Calculated properties

Mg2CrAu (P4/mmm); DFT (r2SCAN); theoretical energy gap 0.00 eV
Co6RhPt(113) surface (No. 123); DFT (r2SCAN); electron work function 4.80 eV
CrNi2Ga2 (No. 65); DFT (r2SCAN); formation energy from the elements -0.26 eV per atom
La3MnN5(101) surface (No. 140); DFT (r2SCAN); γ_surf 0.96 J m⁻²
ordered GeSe0.75S0.25 (No. 31); r2SCANh; theoretical direct band gap 1.39 eV; theoretical band gap in the presence of spin-orbit coupling 1.30 eV; density 5.01 g cm⁻³; energy relative to competing phases 123 meV/atom; vs expt.: GeSe0.75S0.25 (alloy, Pnma): band gap 1.27 eV (nanostructure, diffuse reflectance)
BiCu4O4 (P1); r2SCAN+rVV10; largest atom-resolved magnetic moment 0.60 μ_B; magnetization 0.00 T; energy by which FM order is favored over the best competing order -51 meV per magnetic atom
rhombohedral lanthanum aluminum oxide; an optimally tuned hybrid (PBE-based, with a spin-orbit correction); theoretical difference between the minimum direct gap and the fundamental gap with the optimally tuned hybrid functional 0.02 eV
AgScS2 (No. 156); hybrid DFT (HSE06); theoretical direct band gap 3.08 eV; theoretical band gap in the presence of spin-orbit coupling 2.54 eV
Co2RhGa2 (I4/mmm); r2SCAN+rVV10; density 9.65 g cm⁻³; energy relative to competing phases 37 meV/atom; cohesive energy Ec 4.72 eV per atom; Fermi-level density of states 0.62 per eV per atom
SnAs2Te4 (No. 166); r2SCAN+rVV10; V/N 29.1 Å³ per atom
KNaTiF6 (No. 129); r2SCAN+rVV10; magnetic moment per atom 0.00 μB per atom
CrTa19Nb4S16 (No. 6), double counting: fixed, bands: pbesol, kelvin: 600; PBEsol+DMFT at 600 K with a fixed double counting; DMFT magnetic-ion character of the band-edge states (lesser of the two edge values, 0 if there is no gap or a broad band defines it) 0.00 %
Li2CoP4O12 (No. 60); hybrid DFT (HSE06) (remark: the magnetic order is undecided); largest atom-resolved magnetic moment 2.65 μ_B; magnetization 0.00 T; energy by which FM order is favored over the best competing order -1 meV per magnetic atom
BaSn2AsN (No. 156); DFT (r2SCAN); theoretical energy gap 0.00 eV
CuVO2 (No. 166); r2SCAN+rVV10; theoretical energy gap 0.24 eV
GaCrGeS5 (No. 2); r2SCAN+rVV10; formation energy from the elements -0.73 eV per atom